DFT results

Cu2Ta2P3Cl3 (Amm2); DFT (PBE); density: 6.290 g/cm³; mean distance to the nearest neighbour: 2.406 Å; lattice constant a: 8.653 Å; lattice constant b: 3.236 Å; lattice constant c: 12.97 Å; mean distance from the Cu site to its 4 nearest neighbours: 2.351 Å
TaPt7Si8 (Pm); MACE-MPA-0 (machine-learned potential); bulk modulus: 190 GPa
Ag2CuBi (P3m1), external pressure of 2.5 GPa; r2SCAN+D3(BJ) (remark: doubtful: the k-mesh, or the interpolation on it, may be too coarse); density of states within about 0.2 eV of the Fermi level: 0.331 states/eV per atom; mean Fermi velocity: 8.973 10⁵ m/s
CoPdSbAs (Pmm2), (001) plane strained biaxially by -2.4%; LAK; calculated band gap: 0.00 eV
ordered Ta0.5Nb0.5O2 (P21/c), (100) plane strained biaxially by +3.6%; SevenNet-l3i5 (machine-learned potential); volume: 12.6 Å³ per atom
ordered CdS0.5Se0.5 (Cm); DFT (PBEsol); calculated band gap: 0.62 eV
In2GaAl3N6 (Cm), (001) plane strained biaxially by +0.75%; DFT (PBEsol); volume: 12.2 Å³ per atom
AsSbSeTe2 (Cm); PET-OMat-S (machine-learned potential) (remark: doubtful: it relaxed to a cell whose proportions differ from the given one's by over 8%); lowest optical phonon at the zone centre (negative if imaginary): 36.95 cm⁻¹
Ga5N2P2As (Cm); MACE-MPA-0 (machine-learned potential); shear modulus (Hill average): 34.84 GPa; Young's modulus (Hill average): 89.36 GPa
L10 NiCu (P4/mmm), (001) plane strained biaxially by -2.4%; DFT (LDA); volume: 10.3 Å³ per atom
P (phosphorus), atomically thin sheet, +1.6% uniaxial strain along the shortest lattice vector, other dimensions fixed; DFT (PBEsol); ionization potential: 4.94 eV
BaCaRu2O6 (I-42m); DFT (PBE); formation energy: -1.75 eV per atom
In2CS (R3m); SevenNet-0 (machine-learned potential) (remark: without LO-TO splitting); highest zone-center phonon frequency: 580 cm⁻¹
AgCrO2 (silver chromite) (C2/m); DFT (PBEsol); volume: 11.5 Å³ per atom [experimental value: AgCrO2 (R-3m): volume = 11.90 Å³/atom (diffraction)]
GaAl2P3 (Imm2); DFT (r2SCAN); calculated smallest direct gap: 2.228 eV
ordered PbSi1.5Ge2.5 (R3m); r2SCAN+rVV10 (remark: doubtful: it includes the strain energy of another functional's geometry); formation energy: 0.23 eV per atom
Si8C5Ge3 (Cm); DFT (r2SCAN); volume: 13.7 Å³ per atom
PtPdNi2Si4 (Pm), (001) plane strained biaxially by +2.4%; DFT (PBE); lattice constant a: 5.538 Å; lattice constant b: 3.531 Å; lattice constant c: 5.741 Å; density: 7.857 g/cm³; mean distance to the nearest neighbour: 2.348 Å; shortest distance from Ni to its first shell of neighbours: 2.318 Å
Hf3Zr4Ge (Pmm2); r2SCAN+rVV10; density of states within about 0.2 eV of the Fermi level: 0.892 states/eV per atom
MnZnTiO4 (Imma), uniaxial strain ∥ [001]: +1.5%, transverse dimensions constant; DFT (PBE); mean distance to the nearest neighbour: 2.019 Å; shortest distance from O to its first shell of neighbours: 2.000 Å; longest distance from O to its first shell of neighbours: 2.277 Å
TiTa3Co8 (P3m1), under uniaxial strain of +0.75% in the [0001] direction; DFT (PBE); density of states within about 0.4 eV of the Fermi level: 1.368 states/eV per atom
ordered BeSe0.75S0.25 (P-43m), (111) plane strained biaxially by -1%; PET-OMat-S (machine-learned potential); volume: 16.3 Å³ per atom
ordered InP0.5As0.5 (F-43m), (001) plane strained biaxially by -0.8%; DFT (PBEsol); energy relative to the unstrained cell: 1.052 meV/atom; mean in-plane stress, positive in tension: -0.674 GPa
In4TeSeS2, sheet, +1% uniaxial strain in its plane, at right angles to a shortest lattice vector; GLLB-SC; calculated smallest direct gap: 2.310 eV